First-principles data

Task: estimate the MS2 result for Mo2BC (molybdenum borocarbide) in Cmcm.
Answer: longitudinal sound velocity 8.29 km s⁻¹, transverse sound velocity v_t 4.73 km s⁻¹ and θ_Debye 718 K
When it is measured, the Debye temperature is 529 K (orthorhombic, polycrystal, calorimetric, computed per mole of Mo atoms, not per all atoms).

Task: estimate the AM05 result for Sn2ZnK2Se6 in P4/ncc.
Answer: average volume per atom 31 Å³ per atom
In the lab, it shows a volume of 29.55 Å³/atom (293 K, diffraction).

Q: What does BEEF-vdW give for B2 thallium bromide?
A: The cell length a is 4.114 Å.
Measurements on it find a = 3.986 Å (CsCl type, powder, 301 K, X-ray diffraction).

Q: What does r²SCAN give for MnB4 (manganese tetraboride) in P2_1/c?
A: The effective isotropic shear modulus μ is 263 GPa, the isotropic Young's modulus is 601 GPa, the effective isotropic Poisson ratio is 0.142, the C11 is 555 GPa, the C12 is 82.5 GPa and the C13 is 107 GPa.

Q: What does RPBE give for SnTiRh2 in I4/mmm?
A: The average volume per atom is 16 Å³ per atom.

Task: estimate the r²SCAN, corrected for spin-orbit coupling result for Heusler SnTiCo2 in Fm-3m.
Answer: formation energy per atom -0.4 eV atom⁻¹
In the lab, SnTiCo2 (Fm-3m) shows a formation enthalpy of -154 kJ/mol (powder, 298 K, high-temperature direct synthesis calorimetry).

Task: estimate the optB88-vdW result for columbite-type nickel niobate.
Answer: site-resolved spin magnetic moment of Ni 1.52 μB

Task: estimate the HSE06 result for antiperovskite tetrairon nitride.
Answer: average volume per atom 11 Å³ per atom
Experiment gives Fe4N (P-43m) a volume of 10.89 Å³/atom (diffraction).

Task: estimate the PBE0 result for RuO2 in P42/mnm (remark: the highest of several in any direction).
Answer: ω_LO(Γ) 800 cm⁻¹

Q: What does r²SCANh give for Nb5Ge3 in I4/mcm?
A: The cell length a is 10.171 Å and the unit-cell parameter c is 5.120 Å.
In the lab, it shows a = 10.148, c = 5.152 Å (α, Mo5Si3 type).

Task: estimate the r²SCAN+D3 result for Nb2CAs MAX phase in P6_3/mmc (remark: without LO-TO splitting).
Answer: highest optical phonon frequency at Γ 611 cm⁻¹

Q: What does LDA give for PbPd3 in Pm-3m?
A: The cell length a is 3.999 Å.
Experiment gives it a = 4.022 Å (ordered Cu3Au type).

Q: What does PBE give for LiCrGe2O6 in P21/c?
A: The C33 is 149 GPa, the C44 is 55.2 GPa and the C66 is 62.2 GPa.

Q: What does r²SCAN give for m-gallium telluride (using the r2SCAN-rVV10 relaxed structure) (remark: of the electrons alone, at long wavelengths)?
A: The RI is 2.94 and the linear birefringence is 0.359.

Task: estimate the r²SCAN+rVV10 result for pyrochlore lanthanum hafnate.
Answer: theoretical band gap 4.8 eV
Experiment gives La2Hf2O7 (Fd-3m) a band gap of 5.6 eV (film, photoconductivity).

Q: What does rVV10 give for BaMnF4 (barium manganese fluoride) in Cmc2_1?
A: The cell length a is 4.283 Å, the b-axis length is 15.060 Å and the unit-cell parameter c is 5.954 Å.
In experiments on it, a = 4.22, b = 15.1, c = 6 Å (255 K, diffraction, on the paper's own axes).

Q: What does PBE give for FeBr2 (iron(II) bromide) in P-3m1?
A: The net magnetization is 1.3 μB per atom.
In experiments on it, the saturation moment per atom is 1.416 μB (in a saturating field, 4.2 K, magnetization above the metamagnetic transition at 3.15 T).

Q: What does HSE06 give for WB4 (tungsten tetraboride) in P6_3/mmc?
A: The cell length a is 2.941 Å and the unit-cell parameter c is 10.927 Å.

Task: estimate the r²SCAN+rVV10 result for η-AuSn4 in Ccce.
Answer: cell length a 6.539 Å, b-axis length 11.780 Å and unit-cell parameter c 6.498 Å
Experimentally, it has a = 6.547, b = 11.757, c = 6.496 Å (X-ray diffraction, on the paper's own axes).

Q: What does r²SCAN give for CsCl-type ruthenium aluminide?
A: The cell length a is 2.981 Å.
When RuAl (Pm-3m) is measured, a = 2.992 Å (diffraction).

Task: estimate the optB88-vdW result for defect chalcopyrite mercury gallium selenide in I-4.
Answer: theoretical band gap 0.8 eV
In experiments on it, the band gap is 1.95 eV (defect chalcopyrite, 298 K).

Q: What does vdW-DF2 give for Cr2AlC MAX phase in P63/mmc?
A: The bulk modulus K is 151 GPa.
Experiment gives it a bulk modulus of 138 GPa (sound velocities).

Task: estimate the revPBE+D3 result for cubic perovskite rubidium manganese fluoride (remark: in its own antiferromagnetic order).
Answer: net magnetization 0.0 μB per atom

Q: What does HSE06+D3 give for ordered scheelite-type bismuth iron molybdate (remark: D3 may have made this false)?
A: The theoretical band gap is 3.6 eV.

Q: What does PBE0 give for Rb(H2SeO3)(HSeO3) in P212121?
A: The average volume per atom is 15 Å³ per atom.
Experiment gives Rb(H2SeO3)(HSeO3) (P212121) a volume of 13.74 Å³/atom (diffraction).

Q: What does PBE give for C16 Zr2Ni in I4/mcm?
A: The cell length a is 6.505 Å and the unit-cell parameter c is 5.235 Å.
As measured, it has a = 6.483, c = 5.267 Å (CuAl2 (C16) type, 298 K).

Task: estimate the PBE+D3 result for Ba3Ho2P4S16 in Pbcn.
Answer: average volume per atom 24 Å³ per atom
As measured, it has a volume of 24.58 Å³/atom (293 K, diffraction).

Task: estimate the PBE+D3 result for bcc potassium.
Answer: average volume per atom 69 Å³ per atom
When it is measured, the volume is 72.23 Å³/atom (78 K, diffraction).

Task: estimate the B3LYP result for Sc2Cu2Sr3O5S2 in I4/mmm.
Answer: theoretical band gap 3.2 eV
In experiments on Sc2Cu2Sr3O5S2 (I4/mmm), the optical gap is 3.1 eV (at an unstated temperature).

Task: estimate the r²SCAN+D3 result for hexagonal MnPtGa in P63/mmc.
Answer: cell length a 4.309 Å and unit-cell parameter c 5.534 Å
In the lab, it shows a = 4.334, c = 5.583 Å (single crystal, 300 K, single-crystal X-ray diffraction).

Q: What does rev-vdW-DF2 give for β-germanium nitride?
A: The formation energy per atom is -0.1 eV atom⁻¹.
Measurements on Ge3N4 (phase not stated) find a formation enthalpy of -63 kJ/mol.

Q: What does r²SCANh give for GdAgGe in P-62m?
A: The formation energy per atom is -0.7 eV atom⁻¹.